DFT results

InGa2PSb2 [Cm], (010) face, 6.4 Å film
functional: r²SCAN
ionization potential (IP): 4.96 eV

Pt4Ag [C2/m]
functional: vdW-DF-cx
DOS within ~0.2 eV of EF: 1.428 states/eV per atom

CdHg4Te5 [Imm2], (100) surface, 4.6 Å film
functional: HSE06
electron affinity: 3.45 eV

W2MoCo3 [Pmm2], (110) surface, 4.3 Å film
functional: AM05
work function: 4.37 eV

YCu2Ga2 [I4/mmm], neutral yttrium-on-gallium antisite, 25-atom cell, from the pure elements
functional: TM
remark: doubtful: it includes the strain energy of another functional's geometry
energy of formation: 1.99 eV

Ti6NO2 [P-31m], neutral oxygen interstitial, 27-atom cell
functional: r²SCAN
DOS within ~0.4 eV of EF: 0.569 states/eV per atom

Be2CuGaS4 [I-42m]
functional: TASK
electron band mass: 0.48 m_0

BaPtGa3 [I4mm], neutral gallium-on-platinum antisite, 25-atom cell
functional: TPSS
DOS within ~0.4 eV of EF: 0.474 states/eV per atom

VMoAs4 [Cm], (010) face, 6.5 Å film
functional: HSE12s
remark: doubtful: it includes the strain energy of another functional's geometry
surface energy σ: 1.57 J m-2

Tl2HgSiSe4 [I-42m], (001) surface, 13.4 Å film
functional: LDA
work function: 5.56 eV

La2AsSe [R-3m], neutral vacant arsenic site, 28-atom cell, from the pure elements
functional: PBEsol
energy of formation: 3.88 eV

ZrOS [P63mc]
functional: r2SCAN+D3(BJ)
cell volume per atom: 15.9 A^3/atom
measured: ZrOS (P213): volume = 15.40 Å³/atom (diffraction)

UFeAs2 [P4/nmm], cobalt on the iron site, 25% Co
functional: PBEsol
remark: doubtful
DOS within ~0.4 eV of EF: 1.562 states/eV per atom
degree of spin polarisation around EF: -20.44 %
total magnetic moment per cell: 0.245 μB
maximum local spin moment: 0.876 μB

Au3In5Sn, (010) film, about 14 Å thick ({110} on the underlying cubic axes), with Sb for the outermost In
functional: BEEF-vdW
work function: 4.49 eV

PtSbSe [P3m1], (11-20) surface, 11.7 Å film
functional: r²SCAN
average nearest-neighbor distance: 2.546 Å
film thickness t from the outermost nuclear positions: 10.82 Å
shortest interatomic distance d_min: 2.424 Å

L12 CrPt3 [Pm-3m], Au substituting for Cr, 1 in 8
functional: PBEsol
DOS within ~0.4 eV of EF: 1.093 states/eV per atom
degree of spin polarisation around EF: 53.27 %
total magnetic moment per cell: 17.21 μB
maximum local spin moment: 2.748 μB